Task: estimate the DFT-PBEsol result for SnGe₂S₅ (space group No. 92).
Answer: density 3.61 g/cm^3 and energy above the convex hull of competing phases 40 meV/atom

Q: What does r2SCAN+rVV10 give for CuAl2PN4 (space group I-4)?
A: The shear modulus G is 124 GPa and the E-modulus is 315 GPa.

Task: estimate the B3LYP result for Sn₁₂Ge₁₂O₄₇S (space group No. 38).
Answer: E_f -1.54 eV per atom

Task: estimate the DFT (r2SCAN) result for GaFeBSe₄ (space group No. 82).
Answer: density 4.85 g/cm^3, energy above the convex hull of competing phases 81 meV/atom and cohesive energy Ec 3.78 eV per atom

Task: estimate the DFT (r2SCAN) result for Al₃LaC₃ (space group No. 62).
Answer: total magnetic moment per atom 0.00 Bohr magnetons per atom

Q: What does DFT (r2SCAN) give for zinc-blende cobalt mononitride?
A: The maximum atomic magnetic moment μ_max is 1.12 Bohr magnetons, the μ0M is 0.00 T, the absolute DOS spin polarization at EF is 0.00 % and the FM stabilisation energy against the most favourable competing order is -28.5 meV per magnetic atom.

Q: What does hybrid DFT (HSE06) give for KSc3S5 (space group Pnma)?
A: The calculated direct band gap is 2.05 eV.

Q: What does r2SCAN+rVV10 give for MgPb₄O₅ (space group No. 82)?
A: The volume is 18.2 A^3/atom.

Task: estimate the r2SCAN+rVV10 result for BiSr₄LiTe₃ (space group No. 129).
Answer: E_f -1.68 eV per atom

Task: estimate the BEEF-vdW result for FePtP6 (space group C2/m).
Answer: volume 15.7 A^3/atom

Task: estimate the HSE06 (on a learned potential's structures, which DFT didn't relax again where its forces were small, with any size correction from that potential's own relaxations, and in HSE06's lattice) result for ilmenite-type magnesium metastannate (ion: Cu, by: interstitial, directions: 1).
Answer: HSE06-calculated migration energy Em of Cu_i along the easiest route 1.25 eV

Q: What does DFT (r2SCAN) give for the neodymium aluminum oxide (100) surface (space group No. 140)?
A: The surface energy is 1.55 J m⁻².

Task: estimate the DFT (r2SCAN) result for the (101) surface of Ca5LaGe3 (space group Imm2).
Answer: surface energy 0.57 J m⁻²

When Fe2O3 (R-3c) is measured, the mean surface energy is 1.357 J/m².
Q: What does DFT (r2SCAN) give for the diiron trioxide (203̄) surface (space group No. 12)?
A: The surface energy is 1.09 J m⁻².

Experimentally, FePt (P4/mmm) has a formation enthalpy of -0.238 eV per atom (give or take 0.02).
Task: estimate the the RPA on formation and cohesion (on r2SCAN's orbitals) result for fct iron platinum.
Answer: RPA formation energy -0.36 eV per atom and atomisation energy per atom within the random phase approximation (RPA) 5.26 eV per atom

Task: estimate the hybrid DFT (HSE06) result for Ta₂Hf₂Ba₂RbCsO₁₂ (space group No. 63).
Answer: calculated bandgap 2.66 eV